DFT results

[B1WC] VPtGa (space group F-43m), keeping the TaPtGa lattice: calculated bandgap energy = 1.1 eV
[GGA-PBEsol] cadmium cyanamide (space group R-3m): volume = 13 Å³ per atom; vs measured: volume 13.10 Å³/atom (diffraction)
[GGA-PBEsol] barium cyanamide (space group R-3m) (remark: without LO-TO splitting): maximum zone-center phonon frequency (no LO-TO splitting) = 2008 1/cm; vs measured: BaCN2 (tetragonal, I4/mcm): highest zone-centre phonon 1960 cm⁻¹ (powder, FT-IR)
[LDA] BaPt3Ag2 (space group P6/mmm): density of electronic states g(E) within roughly 0.2 eV on either side of the Fermi level = 0.364 states/eV per atom